Within r2SCAN meta-GGA, Mo2Ag2Cu (space group I4mm) (+1.6% uniaxial strain along [001]) is found to have a V/N of 15.3 Å³/atom.
Within vdW-DF2, SrTa2O6 (space group C2/m) is found to have a V/N of 15.7 Å³/atom. Experiment gives SrTa2O6 (Pnma) a volume of 13.12 Å³/atom (diffraction).
Within PET-OMAD-S (machine-learned potential), zirconium diantimonide (space group P4/nmm) is found to have a V/N of 23.8 Å³/atom. When ZrSb2 (Pnnm) is measured, the volume is 24.13 Å³/atom (diffraction).
Na2Se5 (space group C2/m) was studied in GGA-PBEsol, where its V/N equals 24.2 Å³/atom.
B3 beryllium monosulfide (+2% biaxial strain parallel to (110)) was studied in r2SCAN+D3(BJ)-ATM, where its V/N equals 14.7 Å³/atom.
Within GGA-PBEsol, TiSi₂C₃ (space group P3m1) (at a pressure of 5 GPa) is found to have a V/N of 10.9 Å³/atom.
Mg₂NiAu₄ (space group I4/mmm) was studied in r2SCAN+rVV10, where its V/N equals 17.1 Å³/atom.
VTa₃CN₃ (space group P3m1) was studied in GGA-PBEsol, where its V/N equals 10.3 Å³/atom.